At the PET-OMat-S (machine-learned potential) level, CsCu2Cl3 (space group Cmcm) shows a V/N of 27.8 Å3/atom. Measurements on it find a volume of 26.35 Å³/atom (diffraction).
According to MACE-MPA-0 (machine-learned potential), Sc4TiN4P (space group Cm) (-4.5% biaxial strain in the (100) plane) has a V/N of 11.9 Å3/atom.
According to rVV10, PdTaNbSe$_{6}$ (space group #8) (+0.75% biaxial strain in the (001) plane) has a V/N of 23.3 Å3/atom.
According to DFT-PBEsol, FePtNi$_{2}$ (space group #51) (+3% biaxial strain in the (100) plane) has a V/N of 12.5 Å3/atom.